Crystal & Symmetry & System & Method & Remark & Result & experiment \\
\hline
B20 iron germanide & - & - & r2SCANh & - & θ$_{D}$ 375 K & Debye temperature = 390 K (cubic B20, single crystal, calorimetric, low-temperature specific heat) \\
orthorhombic calcium tin oxide & - & - & BEEF-vdW & - & atomic volume 13 Å³/atom & volume = 12.42 Å³/atom (diffraction) \\
zinc-blende aluminum arsenide & - & - & optB86b-vdW & - & C$_{33}$ 107 GPa; C$_{44}$ 53.2 GPa; C$_{66}$ 53.2 GPa & C44 = 57.2 GPa (zinc blende, 300 K) \\
HoPO4 & I41/amd & - & r²SCAN & - & incompressibility 157 GPa & bulk modulus = 152 GPa (zircon, single crystal, 300 K, high-pressure single-crystal XRD) \\
LiGaSe2 & Pna21 & - & BEEF-vdW & - & lattice parameter a 6.995 angstrom; b-axis length 8.338 angstrom; c lattice constant 6.698 angstrom & a = 6.832, b = 8.237, c = 6.535 Å (diffraction, on the paper's own axes) \\
trirutile zinc antimonate & - & single point on the r2SCAN geometry & B3LYP & - & calculated bandgap 3.0 eV & band gap = 3.31 eV (single crystal, 295 K, UV-vis absorption edge) \\
VCo$_{3}$ & P6$_{3}$/mmc & - & PBEsol & - & total magnetic moment per atom 0.0 μB per atom & - \\
Na2O & Fm-3m & - & r2SCANh & - & E$_{form}$ -1.3 eV/atom & formation enthalpy = -99.45 kcal/mol, or -1.438 eV/atom (291 K) \\
La$_{5}$Ge$_{3}$ & P6$_{3}$/mcm & - & r2SCAN+D3 & - & E$_{form}$ -0.8 eV/atom & - \\
B2 TiRu & Pm-3m & - & r²SCAN & - & cohesive energy E$_{coh}$ 6.33 eV/atom & - \\
elpasolite cesium sodium bismuth chloride & - & - & SCAN & - & calculated bandgap 4.1 eV & optical gap = 3.42 eV (UV-vis absorption) \\
tetragonal KO2 & I4/mmm & - & BEEF-vdW & - & E$_{form}$ -0.9 eV/atom & formation enthalpy = -284.5 kJ/mol (tetragonal, 298 K) \\
gadolinium monosilicide & Pnma & - & PBE+D3 & in its own antiferromagnetic order & total magnetic moment per atom 0.0 μB per atom & saturation moment per atom = 3.65 μB (single crystal, in a saturating field, 4.2 K, pulsed-field magnetization up to 40 T) \\
BaSnS$_{2}$ & P2$_{1}$/c & - & revPBE & - & lattice parameter a 6.276 angstrom; b-axis length 12.833 angstrom; c lattice constant 6.399 angstrom; lattice angle β 93.26 degrees & a = 6.092, b = 12.162, c = 6.246 Å (monoclinic, P21/c setting, powder XRD, on the paper's own axes) \\
antifluorite rubidium sulphide & Fm$\bar{3}$m & - & r²SCAN & - & cohesive energy E$_{coh}$ 2.70 eV/atom & cohesive energy = 189 kcal/mol (antifluorite) \\
GdVO4 & I41/amd & - & BEEF-vdW & - & C$_{33}$ 273 GPa; C$_{44}$ 42.3 GPa; C$_{66}$ 15.3 GPa & - \\
InSb$_{2}$S$_{4}$Cl & C2/m & - & r2SCAN+rVV10 & - & atomic volume 24 Å³/atom & volume = 24.32 Å³/atom (293 K, diffraction) \\
thortveitite-type manganous pyrophosphate & C2/m & - & r2SCAN0 & - & calculated bandgap 6.7 eV & - \\
cubic strontium germanate & - & - & PBE & - & shear modulus (isotropic average) 116 GPa; Young's modulus (isotropic average) 280 GPa; Poisson's ratio of a randomly oriented polycrystal 0.206; C$_{11}$ 277 GPa; C$_{12}$ 99.2 GPa; C$_{13}$ 99.2 GPa & - \\
YCu & Pm-3m & - & BEEF-vdW & - & E$_{form}$ -0.3 eV/atom & formation enthalpy = -39 kJ/mol \\
L12 FePt$_{3}$ & - & - & vdW-DF-cx & in its own antiferromagnetic order & total magnetic moment per atom 0.0 μB per atom & Fe0.25Pt0.75 (alloy, Fm-3m): saturation moment per atom = 0.94 μB (4.2 K, magnetization) \\
hypodiboric acid & P2$_{1}$/c & - & PBE0 & - & lattice parameter a 8.807 angstrom; b-axis length 7.651 angstrom; c lattice constant 8.107 angstrom; lattice angle β 126.37 degrees & - \\
tetragonal CsAuCl3 perovskite & I4/mmm & - & PBE+D3 & - & calculated bandgap 0.6 eV & - \\
chalcopyrite cadmium germanium arsenide & I$\bar{4}$2d & - & rVV10 & - & incompressibility 51 GPa & bulk modulus = 69.7 GPa \\
NaCl-type lithium iodide & - & - & HSE06 & - & shear modulus (isotropic average) 12.9 GPa; Young's modulus (isotropic average) 31.8 GPa; Poisson's ratio of a randomly oriented polycrystal 0.234; C$_{11}$ 33.4 GPa; C$_{12}$ 13.1 GPa; C$_{13}$ 13.1 GPa & shear modulus = 10.89 GPa (rock salt, single crystal, 295 K, Hill average of single-crystal constants, ultrasonic pulse), Young's modulus = 27.45 GPa (NaCl structure, polycrystal, 298 K, Voigt-Reuss-Hill average of single-crystal constants, from single-crystal elastic constants), Poisson's ratio = 0.261 (rock salt, single crystal, 295 K, Hill average of single-crystal constants, ultrasonic pulse), C11 = 28.5 GPa (single crystal, 298 K), C12 = 14 GPa (NaCl type, 298 K, adiabatic) \\
CsTi3Bi5 & P6/mmm & - & r²SCAN & - & lattice parameter a 5.802 angstrom; c lattice constant 9.753 angstrom & - \\
phenacite-type lithium tungsten oxide & - & - & rev-vdW-DF2 & - & atomic volume 14 Å³/atom & volume = 13.61 Å³/atom (diffraction) \\
cesium & Im$\bar{3}$m & - & PBE & from a calculation that gave no moduli & C$_{11}$ 2.1 GPa; C$_{12}$ 1.9 GPa; C$_{13}$ 1.9 GPa; C$_{33}$ 2.1 GPa; C$_{44}$ 1.4 GPa; C$_{66}$ 1.4 GPa & C11 = 2.47 GPa (bcc, single crystal, 78 K), C12 = 2.06 GPa (cubic, single crystal, 78 K), C44 = 1.48 GPa (bcc, single crystal, 78 K) \\
Mo3Sb7 & Im-3m & - & HSEsol & - & total magnetic moment per atom 0.0 μB per atom & - \\
HgCdSBr & Cmmm & - & rVV10 & - & lattice parameter a 9.668 angstrom; b-axis length 16.814 angstrom; c lattice constant 5.565 angstrom & - \\
NbIr & P4/mmm & - & AM05 & - & atomic volume 15 Å³/atom & volume = 15.67 Å³/atom (diffraction) \\
Li$_{2}$In$_{2}$SiS$_{6}$ & Cc & - & LDA & - & lattice parameter a 11.901 angstrom; b-axis length 6.865 angstrom; c lattice constant 11.894 angstrom; lattice angle β 110.55 degrees & a = 12.074, b = 7.022, c = 12.08 Å (single crystal, 296 K, single-crystal diffraction, on the paper's own axes) \\